Simulation summary

compound  space group  case  experimental value  functional  remark  result
Pt4Au  C2/m, no. 12  -  -  LDA  -  density of states within about 0.2 eV of the Fermi level 1.412 states/eV per atom
Cr2Mn3Al  P4/mmm, no. 123  -  -  PBEsol  -  bulk modulus 252 GPa
KHgF  P4/nmm, no. 129  -  -  PBEsol  without LO-TO splitting  top optical phonon 217 cm-1
Ca2FeCo3Si2P2  C2, no. 5  -2.4% biaxial strain in the (001) plane  -  HSE06  -  calculated band gap 0.00 eV
Ag2HgSnS3Se  Cm, no. 8  -2% uniaxial strain along [010]  -  r2SCAN  -  volume 25.3 Å³/atom
RbCu3TeSe  P3m1, no. 156  -  -  PBEsol  -  energy of formation -0.26 eV/atom
GeGa2O4  Ama2, no. 40  -  -  r2SCAN  -  static permittivity 9.2
TiWCoPt  Pmmm, no. 47  -  -  HSEsol  -  volume 13.6 Å³/atom
FeAl (iron monoaluminide)  Pm-3m, no. 221  -  ordered moment = 0 μB (for Fe)  WC+SOC  -  density of states within about 0.2 eV of the Fermi level 1.103 states/eV per atom; mean Fermi velocity 3.061 10⁵ m/s; largest spin moment on one atom 0.728 μB
Li6Ag2B  Fm-3m, no. 225  -  -  PBEsol  -  density of states within about 0.2 eV of the Fermi level 0.409 states/eV per atom
L12 TiPd3  Pm-3m, no. 221  -0.75% biaxial strain in the (111) plane  -  r2SCAN  doubtful: the average over energy may be far from the value at the Fermi level itself, and can even change the other way  density of states within about 0.2 eV of the Fermi level 0.497 states/eV per atom
RbLiSeO4  F-43m, no. 216  -  -  MN15-L  doubtful  hole mass (harmonic mean over directions) 2.662 m_e
Mg4ZnSn  P4/mmm, no. 123  -  -  PET-OMAD-S (machine-learned potential)  -  volume 23.8 Å³/atom
ZrMoSi4C6  Pmm2  -  -  HSE12s  -  density of states within about 0.4 eV of the Fermi level 0.135 states/eV per atom
NbNi2Si2  I4/mmm, no. 139  -  -  r2SCAN  -  lowest optical phonon at the zone centre (negative if imaginary) 158.0 cm⁻¹
CsHSe  P21/m, no. 11  -  CsHSe (Pm-3m): formation enthalpy = -36.7 kcal/mol, or -0.53 eV/atom (298 K)  rSCAN  doubtful: it includes the strain energy of another functional's geometry  energy of formation -0.82 eV/atom